Calculations on WC-type niobium(III) nitride (+2% biaxial strain in the (0001) plane) with GGA-PBEsol yield a volume of 11.0 Å³ per atom. When unstrained NbN (P-6m2) is measured, the volume is 10.44 Å³/atom (diffraction).